Calculated properties

At the PBEsol level, FrLiHgSe2 (I-4m2, No. 119) shows a calculated band gap of 0.7 eV.

According to PBEsol, SiGe2 (C222_1, No. 20) has a calculated band gap of 0.7 eV.

At the HSE06 level, BaBi2 (I4_1/amd, No. 141) shows a calculated band gap of 0.0 eV.

At the PBEsol level, Ta4Mo3 (R3m, No. 160) shows a calculated band gap of 0.0 eV.

According to HSE06@PBE, a sheet of SnGeS3 (P21/c) (1 layer) has a calculated band gap of 2.7 eV. As measured, bulk SnGeS3 (P21/c) has a band gap of 2.23 eV.

According to PBEsol, Sc2FeZnB (C2/m, No. 12) has a calculated band gap of 0.0 eV.

According to PBEsol, MgPt4Pd4 (I4/mmm, No. 139) has a calculated band gap of 0.0 eV.

According to HSE06, a (1 0 0)-oriented surface of Zr2AuAl2 (P4/mbm, No. 127) (13.1 Å thick layer) has a calculated band gap of 0.0 eV.

At the HSE06 level, a (1 0 0)-oriented surface of NbWMo4 (Cmm2, No. 35) (7.9 Å thick layer) shows a calculated band gap of 0.0 eV.

According to r2SCAN, a (0 0 1)-oriented surface of plutonium monosilicide (Pnma, No. 62) (5.6 Å thick layer) has a calculated band gap of 0.0 eV.

According to HSE06, MgZr2Sn (I4/mmm, No. 139) has a calculated band gap of 0.0 eV.

According to r2SCAN, the (001) surface of Pd7ZnSb2As2 (I4/mmm) (14.9 Å film) has a calculated band gap of 0.0 eV.

At the HSE06 level, a (1 0 0)-oriented surface of CaAuZn3 (I4mm, No. 107) (6.1 Å thick layer) shows a calculated band gap of 0.0 eV.

At the HISS level, a (3 1 1)-oriented surface of radium fluoride (Fm-3m, No. 225) (9.5 Å thick layer) shows a calculated band gap of 7.0 eV.

At the AM05 level, BaInGa2Ge (C2) shows a calculated band gap of 0.0 eV.

According to HSE06, a (0 1 0)-oriented surface of IrSbS (Pca2_1, No. 29) (6.0 Å thick layer) has a calculated band gap of 0.8 eV.